wz-ZnO with a cation-site Cd concentration of 25%, (0001) growth plane, -1% biaxial strain, disorder represented by a single quasi-random Zn₃₆Cd₁₂O₄₈ supercell / GGA-PBEsol (remark: not checked against measurements) / a 3.287 Å / c 5.385 Å
anatase cell of 16 TiO₂ units with 2 of its O sites occupied by N and 1 left vacant, most stable configuration found, fully relaxed, Pm symmetry, ideal anatase axes, a ≤ b / GGA-PBEsol (remark: not checked against measurements) / lattice constant a 3.748 Å / b 3.796 Å / lattice constant c 9.712 Å / V_cell/Z 34.54 Å3 / largest departure of a unit-cell angle from 90° 0.3 deg
wurtzite ZnO with Li on 25% of the cation sites and Sc on 25% of the cation sites, stress-free, one quasi-random Zn24Li12Sc12O48 cell / DFT-LDA (remark: not checked against measurements) / a 3.335 Å / c 4.661 Å
wurtzite-phase GaN in which 2.08% vacancies on the cation sublattice are compensated by 2.08% vacancies on the nitrogen sublattice, Ga₄₇N₄₇ cell at its equilibrium lattice parameters / DFT-LDA / a 3.160 Å / c 5.152 Å
rock salt-type AlN:Ca,Ge (12.5% Ca, 12.5% Ge, relative to all cations), zero stress, one Al₃₆Ca₆Ge₆N₄₈ special quasirandom structure (SQS) / GGA-PBEsol (remark: not checked against measurements) / a 4.177 Å
Li2In [Cmcm], axes c < a < b / r²SCAN / lattice constant a 4.738 Å / b 9.986 Å / lattice constant c 4.720 Å
Al₀.₇₅Sc₀.₂₅N in the flat-layer P6_3/mmc-type hexagonal structure (planarity imposed), 16.7% of cation sites occupied by In, zero stress, one Al₂₈Sc₁₂In₈N₄₈ special quasirandom structure (SQS) / r²SCAN+rVV10 (remark: not checked against measurements) / a 3.465 Å / c 4.400 Å
hexagonal wurtzite Al₀.₆₇Sc₀.₃₃N with a cation-site Hf fraction of 4.17% and an anion-site C fraction of 4.17%, zero stress, one Al₃₀Sc₁₆Hf₂C₂N₄₆ special quasirandom structure (SQS) / DFT-LDA (remark: not checked against measurements) / a 3.289 Å / c 4.855 Å
polar orthorhombic (Pca21) Hf0.5Zr0.5O2 with Gd on 6.25% of the cation sites and compensating vacancies on 1.56% of the O sites, (001) film at -1% biaxial strain, one quasi-random Hf15Zr15Gd2O63 cell / r²SCAN+rVV10 (remark: not checked against measurements) / a 5.216 Å / lattice parameter b 5.007 Å / c 5.129 Å
La₂BiN [P4/nmm, No. 129] / r²SCAN (remark: without dispersion, so weakly bound layers or chains may lie too far apart) / lattice constant a 4.833 Å / lattice constant c 9.562 Å; vs lab value: a = 4.806, c = 9.483 Å
ZB GaN containing 2.08% boron (cation basis), zero stress, one Ga₄₇BN₄₈ special quasirandom structure (SQS) / r²SCAN (remark: not checked against measurements) / a 4.480 Å
ZB GaN containing 12.5% zinc and 4.17% molybdenum (cation basis), zero stress, one Ga₄₀Zn₆Mo₂N₄₈ special quasirandom structure (SQS) / GGA-PBEsol (remark: not checked against measurements) / a 4.523 Å